Simulation summary

formula, symmetry, case, method, remark, result, observed
lime (CaO), -, +3% shear strain between [110] and [001], DFT-PBEsol, -, energy relative to the unstrained structure 2.944 meV/atom; shear stress component 2.329 GPa, -
MnCoNi4, Pmm2, at 20 GPa, vdW-DF2, -, N(E) within ~0.2 eV of EF 1.492 states/eV per atom; near-EF spin polarization -8.57 %; highest spin moment of any atom 1.915 Bohr magnetons, -
Sr4CuAu, P4/mmm, -, DFT-HSE06, -, N(E) within ~0.2 eV of EF 0.918 states/eV per atom, -
Sc2Se2Te, Immm, -, PET-OMat-S (machine-learned potential), -, Voigt–Reuss–Hill shear modulus 27.09 GPa; Young's modulus (Voigt–Reuss–Hill average) 67.52 GPa; Hill-averaged Poisson ratio 0.246; longitudinal sound velocity vl (polycrystalline) 4.190 km s⁻¹; transverse elastic wave velocity in the polycrystal 2.431 km s⁻¹; θD from elastic constants 267.0 K, -
ordered AlP0.75As0.25, P-4m2, -, DFT-HSE06, -, lowest zone-center optical phonon frequency (negative if imaginary) 101.7 cm⁻¹, -
CoSn, P6_3/mmc, -, LAK, -, N(E) within ~0.2 eV of EF 0.834 states/eV per atom; Fermi velocity averaged over the Fermi surface 3.485 10⁵ m/s, -
NbW4VC6, P-6m2, -, DFT-r2SCAN, -, N(E) within ~0.4 eV of EF 0.406 states/eV per atom, -
PtZn3, P4/mmm, -, DFT-PBEsol, -, C13 116.2 GPa; C33 116.6 GPa; C44 36.97 GPa; polarization-averaged intraband plasma energy 7.630 eV; Drude plasma frequency for light polarized in the basal plane 7.095 eV; Drude plasma energy ħω_p along the c axis 8.600 eV, -
BaFeO3, Pm-3m, -0.75% biaxial strain in the (001) plane, LDA+U, -, magnetization M 0.80 Bohr magnetons per atom, "unstrained BaFeO3 (cubic perovskite, Pm-3m): saturation moment per atom = 0.7 μB (powder, in a saturating field, magnetisation)"
NiBiIn4, P4/mmm, -, DFT-PBEsol, -, cell volume per atom 24.8 Å³/atom, -
Ag2InAlO2Se2, P1, -, DFT-PBEsol, doubtful: it relaxed to a cell whose proportions differ from the given one's by over 8%, cell volume per atom 19.0 Å³/atom, -
Cs2SrMnBr6, P-3m1, -, DFT-PBEsol, -, bulk modulus K 10 GPa, -
ZrGe5N8, R-3m, -, DFT-PBEsol, -, lowest zone-center optical phonon frequency (negative if imaginary) 77.71 cm⁻¹, -
InS, Fm-3m, -, optB88-vdW, -, enthalpy of formation -0.58 eV per atom, "InS (Pnnm): formation enthalpy = -140 kJ/mol (298 K, thermochemical tables)"
cassiterite (SnO2), -, "+1.6% uniaxial strain along [110], other dimensions held", HISS, -, calculated band gap Eg 4.21 eV, "unstrained SnO2 (rutile, P42/mnm): band gap = 3.5 eV"
β-Nb2C, P-31m, -, MACE-MPA-0 (machine-learned potential), -, enthalpy of formation -0.51 eV per atom, Nb2C (phase not stated): formation enthalpy = -186.3 kJ/mol (298 K)
C4O6, P2_1/c, at 8 GPa, HSE06+D3(BJ), -, cell volume per atom 9.0 Å³/atom, -
CdHOBr, P63mc, +4.5% biaxial strain in the (0001) plane, DFT-r2SCAN, -, lowest zone-center optical phonon frequency (negative if imaginary) 39.26 cm⁻¹; mean clamped-ion dielectric constant 3.882; polarization-averaged long-wavelength refractive index 1.970; birefringence Δn (ne − no) -0.037, -
MgSe2, Pnnm, -, DFT-HSE06, -, calculated band gap Eg 2.05 eV, -
ZrCu2Ni2Ga, Imm2, "+1% biaxial strain in the (001) plane, other dimensions held", DFT-r2SCAN, -, avg. NN distance rNN 2.531 Å; smallest first-neighbour distance of gallium 2.784 Å; first-shell Ga bond distance (max.) 3.015 Å, -
Hf3TiC2N2, P-6m2, -, r2SCAN+rVV10, -, enthalpy of formation -1.40 eV per atom, -
Cd4Hg2S4TeSe, P1, +4.5% biaxial strain in the (001) plane, Stillinger-Weber (force field), -, energy relative to the unstrained structure 35.88 meV/atom; mean in-plane stress σ∥ (positive = tensile) 4.573 GPa, -
Hf2MnN, Cmcm, -, DFT-PBEsol, -, longitudinal sound velocity vl (polycrystalline) 4.578 km s⁻¹; transverse elastic wave velocity in the polycrystal 2.698 km s⁻¹; θD from elastic constants 364.4 K, -
Sb2S3, P2_1/c, -1.6% biaxial strain in the (010) plane, rVV10, -, cell volume per atom 26.0 Å³/atom, unstrained Sb2S3 (Pnma): volume = 24.30 Å³/atom (diffraction)